We ran PBEsol+D3 on trigonal HgZn5S3Se3 (P3m1, trigonal) and found that its calculated direct gap Eg,dir is 0.979 eV.
We ran r2SCANh+SOC on monoclinic niobium diarsenide (NbAs2) (C2/m, monoclinic) (+1.5% biaxial (001) strain at constant perpendicular cell length) (remark: doubtful) and found that its calculated direct gap Eg,dir is 0.369 eV.
We ran RS-DDH on rhombohedral BaLa2SnO6 (R3, rhombohedral) (ε_[0001] = -3%, uniaxial) and found that its calculated direct gap Eg,dir is 5.821 eV.
We ran HSE06 on CaMgSi (F-43m) and found that its calculated direct gap Eg,dir is 1.708 eV. In experiments on CaMgSi (Pnma), the band gap is 0.26 eV (photoemission).
We ran GLLB-SC on tetragonal Ga2AlSb3 (I-4m2, tetragonal) ([100] axis strained by +3.6%, remaining dimensions unchanged) and found that its calculated direct gap Eg,dir is 0.397 eV.
We ran Hartree-Fock on monoclinic disilver carbonate ((010) biaxial strain, ε = -0.75%) and found that its calculated direct gap Eg,dir is 10.99 eV.
We ran HSE06 on orthorhombic Ga4P3Sb (Amm2, orthorhombic) and found that its calculated direct gap Eg,dir is 0.906 eV.
When AlGeTe3 (P-31m) is calculated with rev-vdW-DF2, the calculated direct gap Eg,dir is 0.947 eV.
We ran GGA-PBEsol on Sc2HfZrN2O4 (C2) and found that its calculated direct gap Eg,dir is 2.520 eV.
We ran evGW0@r2SCAN on monoclinic yttrium digermanate (Y2Ge2O7) (C2/m, monoclinic) ((001) biaxial strain, ε = +2%) and found that its calculated direct gap Eg,dir is 6.619 eV.
When SrGaInS4 (P4/nbm) is calculated with M06-2X, the calculated direct gap Eg,dir is 6.284 eV.
We ran rMGGAC on cubic Mg4SSe3 (Pm-3m, cubic) (under an applied pressure of 6 GPa) and found that its calculated direct gap Eg,dir is 3.190 eV.
We ran HSE06 on Cs2Bi2O5 (P1) and found that its calculated direct gap Eg,dir is 2.600 eV.
We ran WC on triclinic Be2Al2Si2P5N (P1, triclinic) (ε_[100] = -3.6%, uniaxial) and found that its calculated direct gap Eg,dir is 0.708 eV.
We ran evGW0@r2SCAN on monoclinic Zn2Si2PAs3 (C2, monoclinic) ((001) biaxial strain, ε = +1%) and found that its calculated direct gap Eg,dir is 1.797 eV.
We ran HSE06 on MgB2O4 (Cccm) and found that its calculated direct gap Eg,dir is 7.630 eV.